Calculated properties

| compound | space group | system | observed | method | remark | volume per atom [Å³ per atom] |
|---|---|---|---|---|---|---|
| zinc-blende AlP | F-43m | +1% biaxial strain in the (110) plane | - | MACE-MPA-0 (machine-learned potential) | - | 20.9 |
| LaYTa2O8 | C2 | - | - | DFT (PBE) | - | 13.3 |
| BiTaSe4 | P-6m2 | (0001) plane strained biaxially by -1.5% | - | PBE+D3(BJ) | - | 23.6 |
| Ti4TaC5 | R-3m | - | - | PET-OMat-S (machine-learned potential) | - | 10.4 |
| MnZnTe2 | P-3m1 | - | - | PET-OMat-S (machine-learned potential) | not the ground state | 24.4 |
| HfGeO4 | Cmmm | - | HfGeO4 (I41/a): volume 10.34 Å³/atom (diffraction) | DFT-LDA | - | 10.7 |
| In3Al3NSb5 | P3m1 | - | - | DFT-LDA | - | 28.0 |
| ZrTiSi4 | F222 | +1.6% biaxial strain in the (010) plane | - | r2SCAN meta-GGA | - | 15.8 |
| CdHgZn3S5 | R3m | (0001) plane strained biaxially by -1.6% | - | Stillinger-Weber (force field) | - | 21.4 |
| CaSc2ZrO6 | I-42m | - | - | SevenNet-l3i5 (machine-learned potential) | - | 12.5 |
| SrHfAu8Sb4 | C2/m | - | - | PET-OMAD-S (machine-learned potential) | - | 21.0 |
| C54 TiSi2 | - | under uniaxial strain of -1% in the [001] direction | unstrained TiSi2 (Fddd): volume 14.14 Å³/atom (diffraction) | DFT (PBE) | - | 14.1 |
| InGaPAs | R3m | - | - | WC | - | 24.5 |
| ordered Sc0.125In0.875N | C2/m | under uniaxial strain of -3% in the [001] direction | - | DFT (PBE) | - | 12.7 |
| Mo2Ti3N5 | Immm | - | - | DFT (PBEsol) | - | 9.5 |
| WMo2ReS8 | P-6m2 | - | - | GFN1-xTB (tight binding) | doubtful: it relaxed to a cell whose proportions differ from the given one's by over 8% | 17.5 |
| YCu2Ge2 | I4/mmm | - | - | DFT (PBEsol) | - | 16.3 |
| LuAu2In | Fm-3m | (001) plane strained biaxially by +1.5% | unstrained LuAu2In (Fm-3m): volume 19.84 Å³/atom (diffraction) | SevenNet-l3i5 (machine-learned potential) | - | 20.9 |
| CdMnS2 | Cm | under uniaxial strain of +2.4% in the [100] direction | - | DFT (PBEsol) | - | 23.0 |
| Hf5AlSiC3 | R3m | (0001) plane strained biaxially by +2% | - | SevenNet-0 (machine-learned potential) | - | 15.9 |
| PbMnCl6 | Pmma | - | - | DFT-LDA | - | 23.6 |
| ordered Hg0.5Zn0.5Te | P3m1 | under uniaxial strain of +1.5% in the [0001] direction | - | DFT (PBEsol) | - | 31.4 |
| TiHI | P6_3/mmc | - | - | DFT (PBEsol) | - | 23.8 |
| Au2CuAl | P-6m2 | at 4 GPa | - | r2SCAN meta-GGA | - | 15.2 |
| Ag5Bi3Sb4 | Pmm2 | - | - | DFT (PBEsol) | - | 24.2 |
| Na6ZnSn2 | C2/m | - | volume 28.26 Å³/atom (293 K, diffraction) | DFT (PBE) | - | 28.6 |
| zincblende BP | F-43m | (001) plane strained biaxially by +1.6% | unstrained BP (F-43m): volume 11.77 Å³/atom (diffraction) | DFT (PBE) | - | 12.0 |
| BaSnO2S | P4/mmm | at 10 GPa | - | CHGNet 0.3.0 (machine-learned potential) | - | 17.0 |
| CoNi2Cu | R3m | +2.4% uniaxial strain along [11-20] | - | PET-OMat-S (machine-learned potential) | - | 11.1 |
| trigonal Se | P3221 | +3.6% biaxial strain in the (11-20) plane | unstrained Se (P3121): volume 26.10 Å³/atom (diffraction) | PET-OMAD-S+D3(BJ) (machine-learned potential) | - | 23.2 |
| As2P5I3 | Cm | - | - | PBE+D3(BJ) | - | 26.0 |
| TiNbSi4 | F222 | (001) plane strained biaxially by -2.25% | - | DFT (PBEsol) | - | 13.6 |